Simulation summary

With HSEsol, we obtain for AgAuBr2 in No. 12 a formation energy of -0.3 eV per atom.
With r2SCAN+rVV10, we obtain for Br5H4In4N in No. 35 a volume of 23 Å³ per atom.
With HSE06 with spin-orbit coupling, we obtain for O2Zr in No. 61 an excess of the least direct gap over the band gap by HSE06 with spin-orbit coupling of 0.00 eV and a narrowing of HSE06's band gap by spin-orbit coupling of 0.00 eV.
With r²SCAN, we obtain for BC2V3 in No. 63 a bulk modulus of 294 GPa.
Calculations on Zr2V3Ni in R-3m with r²SCAN yield a shear modulus of 51 GPa and a Young's modulus of 134 GPa.
With r²SCAN, we obtain for BiFe2GdO6 in No. 146 a largest atomic moment of 6.87 μB, a magnetisation of 0.68 T and a lead of parallel spins over the best other order of -196 meV per magnetic atom.
With r²SCAN, we obtain for Mo2Be2C3 in R-3m a net magnetic moment of 0.0 μB per atom.
With r²SCAN, we obtain for a (201) slab of AlCu6Si in No. 25 a surface energy of 1.3 J/m².
With Boltzmann equation in r2SCAN+U, we obtain for MnSnGeO6 in P42nm (remark: without scattering by spins) a ratio of the best direction's lattice thermal conductivity to the worst's at 300 K by the Boltzmann equation in r2SCAN+U of 1.25, a lattice thermal conductivity in its worst direction at 300 K by the Boltzmann equation in r2SCAN+U of 21.20 W/(m K) and a mean lattice thermal conductivity in r2SCAN+U at 300 K of 23.0 W/(m K).
With r²SCAN, we obtain for CaO4W in No. 12 a formation energy of -2.8 eV per atom. Measurements on CaO4W (I41/a) find a formation enthalpy of -1624 kJ/mol (298 K).
Calculations on Na2Zn9Al8 in R-3m with r²SCAN yield a ratio of the second-greatest to the greatest of the three principal plasma energies of 0.79, a share of sunlight that a flat surface absorbs of 21 %, a transmittance of daylight through a film 10 nm thick of 10 %, a plasmonic quality −ε1/ε2 at 633 nm of 0.93, a reflectance at 633 nm of 80 % and a contrast of the reflectance between polarisations at 633 nm of 5 points.
With r2SCAN+rVV10, we obtain for K10O16P4Sn in No. 1 a shear modulus of 11 GPa and a Young's modulus of 29 GPa.
With r2SCAN+rVV10, we obtain for In4P3Sb in No. 115 a density of 5.07 g/cm³, an energy above competing phases of 35 meV/atom and a cohesive energy of 3.28 eV/atom.
With linear response in r2SCAN, we obtain for Al4Ga3 in No. 166 (spin-orbit: if heavy) an electron-phonon coupling λ of 0.66.
Calculations on a (105) slab of Pa2Te2Th in No. 139 with r2SCAN+rVV10 yield a surface energy of 1.0 J/m².
With r²SCAN, we obtain for Hf4Ni4Ga2SbAs in C2 a bulk modulus of 147 GPa.
With ensemble Monte Carlo (on r2SCAN's valleys corrected by HSE06), we obtain for Cd5P2I4 in C222 (bands: hse06, direction: fastest, kelvin: 300, field: 100, length: 50) a maximum drift velocity of electrons of 1.03 10⁷ cm/s, a field at which electrons reach 90% of their maximum velocity of 30 kV/cm, a field at the electrons' peak velocity of 40 kV/cm, a fall of the electrons' velocity between the field of its maximum and twice that field of 28 %, a drift velocity of electrons at 100 kV/cm of 0.65 10⁷ cm/s and a mean energy of electrons at 100 kV/cm of 0.571 eV.
Calculations on Tc2Y in No. 57 with r²SCAN yield a density of 8.56 g/cm³, an energy above competing phases of -140 meV/atom, a cohesive energy of 5.72 eV/atom and a states at Fermi level of 0.87 per eV per atom.
Calculations on As3Li3Mg2Zn in No. 44 (bands: hse06, direction: fastest, kelvin: 300, field: 100, length: 50) with ensemble Monte Carlo (on r2SCAN's valleys corrected by HSE06) yield a maximum drift velocity of electrons of 1.27 10⁷ cm/s, a field at which electrons reach 90% of their maximum velocity of 78 kV/cm, a field at the electrons' peak velocity of 120 kV/cm, a fall of the electrons' velocity between the field of its maximum and twice that field of 21 %, a drift velocity of electrons at 100 kV/cm of 1.25 10⁷ cm/s and a mean energy of electrons at 100 kV/cm of 0.180 eV.
Calculations on trigonal BaSi2 in P-3m1 (spin-orbit: if heavy) with r²SCAN yield a logarithmic mean energy of the phonons that couple in r2SCAN, with any correction for spin-orbit coupling of 21.3 meV, a London penetration depth without defects in r2SCAN, with any correction for spin-orbit coupling of 66 nm, a coherence length without defects in r2SCAN, with any correction for spin-orbit coupling of 6228 nm and a product of λ and the phonons' mean square energy in r2SCAN, with any correction for spin-orbit coupling of 253 meV².
Calculations on Ba5CsFH12ORu2 in No. 83 with r²SCAN yield a density of 5.34 g/cm³ and a cohesive energy of 3.51 eV/atom.
Calculations on Ag2Ga2NiTe5 in No. 5 with HSE yield a largest atomic moment of 1.45 μB, a magnetisation of 0.00 T and a lead of parallel spins over the best other order of -15 meV per magnetic atom.
Calculations on H3NO4 in No. 161 with r2SCAN+rVV10 yield a shear modulus of 11 GPa and a Young's modulus of 27 GPa.
With r2SCAN+rVV10, we obtain for BeO4Se in No. 82 a density of 3.38 g/cm³, an energy above competing phases of -57 meV/atom and a cohesive energy of 4.46 eV/atom.
With Boltzmann equation in PET-MAD, on a structure that the potential relaxed and DFT didn't, we obtain for Ca7Al2Si2Te6 in P-3m1 (temperature: 300) a mean lattice thermal conductivity at 300 K by the Boltzmann equation in a learned potential of 3.65 W/(m K), a lattice thermal conductivity in its best direction at 300 K by the Boltzmann equation in a learned potential of 4.12 W/(m K), a lattice thermal conductivity in its worst direction at 300 K by the Boltzmann equation in a learned potential of 2.72 W/(m K), a ratio of the best direction's lattice thermal conductivity to the worst's at 300 K by the Boltzmann equation in a learned potential of 1.52, a mean lattice thermal conductivity with one isotope of each element at 300 K by the Boltzmann equation in a learned potential of 3.74 W/(m K) and a mean width of the phonons, as a share of their frequency, at 300 K by the Boltzmann equation in a learned potential of 1.31 %.
Calculations on ZnAl2SiN4 in I-42m (temperature: 300) with r²SCAN yield a lattice thermal conductivity along c at 300 K by the Boltzmann equation in r2SCAN of 72.23 W/(m K).
With r²SCAN, we obtain for the (113) surface of Fe8NiRh3 in P4/mmm a work function of 4.8 eV.
Calculations on NbMn2P12 in C2/c with HSE yield a calculated least direct gap of 1.15 eV.
With PBEsol with the coupling to phonons, with spin-orbit coupling, we obtain for CNTh2 in No. 166 a Sommerfeld coefficient γ, with spin-orbit coupling of 8.93 mJ/(mol K²).
With r²SCAN, we obtain for Ge2Mn2Nd in No. 139 a shear modulus of 56 GPa and a Young's modulus of 136 GPa.
With r²SCAN, we obtain for DyNiSn in Pnma a density of 9.38 g/cm³, an energy above competing phases of -43 meV/atom and a states at Fermi level of 0.53 per eV per atom.
Calculations on InS in No. 10 with HSE yield a calculated band gap of 2.2 eV. In experiments on InS (Pnnm), the band gap is 1.9 eV (single crystal, 300 K, optical measurements).